First-principles data

* Zn₂In (Cmcm): HSE06 density of states within about 0.2 eV of the Fermi level 0.284 states/eV per atom
* In₂Al₃P₄As (R3m): r²SCAN formation energy -0.55 eV per atom
* BaPdO₃ (P6₃/mmc): OFR2 volume 14.5 Å³ per atom
* In₂SbTe (P4/mmm), in the Sc₂SbTe lattice: HSE06 density of states within about 0.2 eV of the Fermi level 0.208 states/eV per atom, mean Fermi velocity 13.82 10⁵ m/s
* Zr4AgZn3 (P4/mmm): HSE06 (remark: doubtful: it includes the strain energy of another functional's geometry) formation energy -0.20 eV per atom
* A15 Ti₃Ir: LDA volume 14.8 Å³ per atom [measured: volume 15.71 Å³/atom (diffraction)]
* Zr₃Ni (P4/mmm): HSE06 bulk modulus 116 GPa
* Mn3Ru (Pm-3m): HSE06 (remark: doubtful) mean Fermi velocity 5.474 10⁵ m/s